Benchmark for AuTe2Cl (Cmcm)

Volume
- calculated, PBEsol: 26.2 Å³/atom
- calculated, r²SCAN: 27.41 Å³/atom
- calculated, r2SCAN+D4: 27.34 Å³/atom
- calculated, r2SCAN+D3(BJ): 26.59 Å³/atom
- calculated, PBE: 28.3 Å³/atom
- calculated, rev-vdW-DF2: 27.32 Å³/atom
- calculated, r2SCAN+rVV10: 26.68 Å³/atom
- calculated, PET-OMat-S (machine-learned potential): 28.35 Å³/atom
- measured: 26.16 Å³/atom (diffraction)